{"formula": "SnGeSi", "sg": "P3m1", "xc": "PBEsol", "N(E) within ~0.4 eV of EF [states/eV per atom]": 0.110}
{"formula": "ordered BaZr0.5Ti0.5O3", "sg": "Fm-3m", "case": "nitrogen-for-oxygen substitution, 16.7% N doping", "xc": "revPBE", "calculated widest DOS gap near the Fermi level EF [eV]": 1.219, "calculated E_LUMO − E_HOMO [eV]": 0.000, "experimental value": "undoped BaZr0.5Ti0.5O3 (alloy, Pm-3m): band gap = 3.3 eV (diffuse reflectance)"}
{"formula": "ordered Mg0.5Cd0.25Zn0.25O", "sg": "P4/mmm", "xc": "MACE-MPA-0 (machine-learned potential)", "average volume per atom [A^3/atom]": 11}
{"formula": "potassium yttrium silver oxide KY2AgO4", "sg": "C2/m", "xc": "PBEsol", "lattice parameter along the a axis [Å]": 11.78, "b lattice parameter [Å]": 3.429, "lattice parameter c [Å]": 5.964, "calculated density [g/cm³]": 5.448, "nearest-neighbor distance averaged over all atoms [Å]": 2.347, "β (conventional cell) [°]": 100.4}
{"formula": "GaAl2Sb3", "sg": "P3m1", "case": "(11-20) surface, 6.5 Å film", "xc": "WC", "remark": "doubtful: the gap is so narrow that the bands may be crossed or inverted", "calculated band gap [eV]": 0.1}
{"formula": "Li2SnN2", "sg": "P-3m1", "case": "(11-20) surface, 4.9 Å film", "xc": "PBEsol", "γ_surf [J/m2]": 1.6}
{"formula": "Ni3In2Sb2", "sg": "Cm", "case": "(010) surface, 4.1 Å film", "xc": "r²SCAN", "remark": "doubtful: it includes the strain energy of another functional's geometry", "γ_surf [J/m2]": 1.0}
{"formula": "LaYO3", "sg": "P21/m", "case": "(010) surface, 7.5 Å film", "xc": "HSE06@PBE", "ionization potential [eV]": 5.4}
{"formula": "yttrium calcium selenide Y2CaSe4", "sg": "Fd-3m", "xc": "PBE", "directionally averaged hole effective mass (harmonic mean) [m₀]": 0.695}
{"formula": "scandium aluminum nitride Sc2AlN3", "sg": "C2/c", "case": "(010) facet, slab thickness = 13.9 Å", "xc": "RPBE", "remark": "doubtful: it includes the strain energy of another functional's geometry", "γ_surf [J/m2]": 2.4}
{"formula": "Sn3S4Se2", "sg": "P-3m1", "case": "gallium-for-tin substitution (next to 6 S), site fraction 1/12", "xc": "PBE+D3(BJ)", "substitution energy E_sub [eV]": 0.8}
{"formula": "niobium vanadium nitride NbVN2", "sg": "P-6", "xc": "PET-OMat-S (machine-learned potential)", "bulk modulus K [GPa]": 293}
{"formula": "K3P", "sg": "P63/mmc", "xc": "PET-OMat-S (machine-learned potential)", "average volume per atom [A^3/atom]": 36}
{"formula": "hexagonal Na3P", "sg": "P63/mmc", "xc": "PBE+D3", "calculated widest DOS gap near the Fermi level EF [eV]": 0.465, "calculated E_LUMO − E_HOMO [eV]": 0.465}
{"formula": "Hg2Zn8SeS5Te4", "sg": "R3m", "xc": "PBEsol", "remark": "doubtful: the cell and its end members may not have kept one structure", "alloy formation enthalpy from the R3m parent compounds HgZn4Se3Te2 and HgZn4S3Te2 [meV atom⁻¹]": 2.557}
{"formula": "HfZr2TiS6O2", "sg": "C2", "xc": "WC", "electron band mass [m₀]": 0.38}